1. NaGaSi2O6 [C2/c], +1.5% uniaxial strain along [100]: HSE06@PBE theoretical energy gap 5.87 eV
2. rock-salt SrSe [Fm-3m]: r2SCAN meta-GGA (remark: without LO-TO splitting) ω_max(Γ) 137 1/cm [expt.: zone-centre TO phonon = 141 cm⁻¹]
3. CoPb5Y [P4/mmm]: DFT (PBE) magnetization M 0.12 μ_B/atom
4. Ti2Mo2SeTe7 [P3m1], on the lattice of W2Mo2SeTe7: rev-vdW-DF2 mean NN distance 2.707 Å, average of the 6 shortest interatomic distances from the Ti site 2.710 Å
5. Sc2InN3 [C2/m], +3% shear strain between [001] and [010]: DFT (PBEsol) strain energy 4.917 meV atom⁻¹, shear stress 4.505 GPa
6. LiBiHf2O6 [C2/m], -0.8% biaxial strain in the (001) plane: HSE06@PBE theoretical energy gap 4.25 eV
7. MnVP2 [P-3m1]: WC magnetization M 0.29 μ_B/atom
8. B2FeNi [Pmn2_1], biaxially strained by -2.4% in the (001) plane: PET-MAD-S 1.6 (machine-learned potential) volume per atom 7.5 A^3/atom
9. PtSiV6 [Pm-3], biaxially strained by -2.25% in the (001) plane: DFT (PBE) (remark: doubtful) strain energy 17.67 meV atom⁻¹
10. SiO2 [I41/amd]: DFT (PBEsol) (remark: without LO-TO splitting) ω_max(Γ) 923 1/cm [expt.: SiO2 (rutile (stishovite), P42/mnm): highest zone-centre phonon = 967 cm⁻¹ (Raman scattering)]
11. Cr3TaNb2C6 [P-6]: DFT (PBEsol) ρ 7.771 g/cm³, mean NN distance 1.969 Å, a-axis lattice constant 5.076 Å, unit cell dimension c 5.697 Å, mean first-shell distance at the Cr site 1.974 Å
12. MoO3 [Ama2]: SevenNet-0+D3(BJ) (machine-learned potential) volume per atom 15.6 A^3/atom [expt.: MoO3 (Pnma): volume = 12.68 Å³/atom (diffraction)]
13. HfSSe [Pm], biaxially strained by -1.5% in the (001) plane: GLLB-SC theoretical energy gap 0.63 eV
14. B2LaNi3 [P6/mmm]: MACE-MPA-0 (machine-learned potential) formation energy from the elements -0.37 eV/atom
15. 1T-Se2Sn, biaxially strained by -1.5% in the (0001) plane: DFT-LDA lowest zone-centre optic mode frequency (negative when imaginary) 125.0 1/cm
16. spinel N4Si3: DFT (PBEsol) formation energy from the elements -1.14 eV/atom [expt.: formation enthalpy = -776 kJ/mol (powder, oxide melt drop solution calorimetry)]
17. As2FeRbZr [I-4m2], ferromagnetic (110) sheets with alternating magnetization: DFT (PBE) magnetization M 0.00 μ_B/atom
18. γ-Mg2O4Si, under uniaxial strain of -2.4% in the [110] direction, other dimensions fixed: DFT (PBEsol) (remark: without LO-TO splitting) ω_max(Γ) 838 1/cm [expt.: unstrained Mg2O4Si (spinel, Fd-3m): highest zone-centre phonon = 837 cm⁻¹ (powder, micro-Raman)]
19. Li2MnRh [Fm-3m], at 3 GPa: DFT (PBE) a-axis lattice constant 5.880 Å, ρ 5.610 g/cm³, mean NN distance 2.546 Å, average of the 8 shortest interatomic distances from the Li site 2.546 Å
20. AsIn: PET-OMat-S (machine-learned potential) volume per atom 29.7 A^3/atom [expt.: volume = 27.79 Å³/atom (diffraction)]
21. PtSi4TiZr2 [Pm], biaxially strained by -1% in the (001) plane: DFT (PBE) volume per atom 16.8 A^3/atom
22. AlPbY [Cmcm]: vdW-DF-C09 electronic density of states near the Fermi level (within about 0.2 eV) 0.399 states/eV per atom
23. KMgAs [P4/nmm], on the lattice of KMgSb: PBEsol+D3(BJ) average electron effective mass 0.12 m₀
24. AlAs6In5 [Cm], uniaxially strained by +3% along [100]: HSE06+D3(BJ) theoretical min. direct gap 0.524 eV
25. InN, under uniaxial strain of +3% in the [0001] direction, other dimensions fixed: PET-OMat-S (machine-learned potential) (remark: without LO-TO splitting) ω_max(Γ) 508 1/cm [expt.: InN (F-43m): highest zone-centre phonon = 457 cm⁻¹ (film, Raman scattering)]
26. AsGaInP [R3m]: SCAN (remark: doubtful: it includes the strain energy of another functional's geometry) formation energy from the elements -0.35 eV/atom
27. AlGa3Sb4 [Cm], Cm atomic arrangement with 46% mixed pairs: DFT (PBEsol) volume per atom 28.7 A^3/atom
28. Cr2O6V [P-42_1m]: DFT (PBE) electronic density of states near the Fermi level (within about 0.4 eV) 0.337 states/eV per atom, spin polarization near EF 85.56 %, highest spin moment of any atom 2.203 μ_B
29. HfN2Ru [P-6m2]: PET-OMat-S (machine-learned potential) formation energy from the elements -0.22 eV/atom
30. Mn2PCl [P3m1]: rev-vdW-DF2 (remark: doubtful) electronic density of states near the Fermi level (within about 0.2 eV) 0.490 states/eV per atom, spin polarization near EF -16.39 %
31. HfO6Pb2Sn [Pmm2]: r2SCAN meta-GGA hole conductivity effective mass (directional harmonic mean) 0.674 m₀
32. S2Se4Sn3 [R3]: PBE+D3(BJ) bulk modulus 35 GPa